Task: estimate the DFT (PBEsol) result for GeSb2Te4 [R-3m].
Answer: lattice parameter a 4.248 angstrom, lattice constant c 38.80 angstrom, density 6.791 g/cc, average nearest-neighbor distance 2.982 angstrom and smallest interatomic separation 2.933 angstrom
Experiment gives it a = 4.252, c = 41.13 Å (21-layer polytype, powder, X-ray diffraction) and a density of 6.467 g/cm³ (stable, layered, calculated from lattice parameters).

Task: estimate the DFT (PBEsol) result for tetragonal SeTe [No. 123].
Answer: electronic density of states near the Fermi level (within about 0.2 eV) 0.524 states/eV per atom and Fermi velocity averaged over the Fermi surface 14.76 10⁵ m/s